First-principles data

According to DFT-r2SCAN, MgGa3SnP5 [P1] has a bulk elastic modulus of 76 GPa.
At the r²SCAN+U level, Be2NiMnAl2O8 [P21/c] shows a ΔHf of -2.65 eV atom⁻¹.
According to DFT-r2SCAN, V3WO8 [Cmmm] (remark: the magnetic order is undecided) has a magnetic moment of 0.00 μ_B/atom.
At the DFT-r2SCAN level, Sr2BiInO6 [P21/c] shows a bulk elastic modulus of 134 GPa.
According to r²SCAN+U+rVV10, the (001) surface of Fe15O16 [P-1] has an ionization potential (IP) of 4.64 eV.
According to r²SCAN+U, ScIrV2O8 [Pnnm] has a magnetic moment of 0.00 μ_B/atom.
According to r²SCAN+rVV10, BaSc2Se4 [Cmcm] has a density ρ of 5.03 g/cc, a signed distance to the hull of all other phases (positive above) of 38 meV per atom and a cohesive energy (E_coh) of 5.17 eV atom⁻¹.
According to DFT-r2SCAN, MgNi18In4SnN6 [C2/m] has a bulk elastic modulus of 200 GPa.
According to DFT-r2SCAN, Ir9O [C2/m] has a calculated band gap Eg of 0.00 eV.
At the r²SCAN+U level, ferric titanate [Cmc21] shows an average volume per atom of 11.4 Å³ per atom. In the lab, Fe2TiO5 (C2/c) shows a volume of 10.43 Å³/atom (diffraction).
According to r²SCAN+rVV10, aluminum antimonate [P-421m] has a density ρ of 5.79 g/cc, a signed distance to the hull of all other phases (positive above) of -107 meV per atom and a cohesive energy (E_coh) of 5.37 eV atom⁻¹.
At the r²SCAN+rVV10 level, CsSc3O5 [P-6m2] shows a bulk elastic modulus of 136 GPa.
According to DFT-r2SCAN, FeAlSi [Fdd2] (elements: metals) has a lowest formation energy of an AB + BA antisite defect pair of 0.18 eV.
According to DFT-r2SCAN, Sc6Hf2WC8 [Cm] has an average volume per atom of 13.3 Å³ per atom.
At the r²SCAN+rVV10 level, Sc5SeS4 [R-3m] shows a magnetic moment of 0.00 μ_B/atom.
According to HSEsol, YInNHS2 [R-3m] has a ΔHf of -1.12 eV atom⁻¹.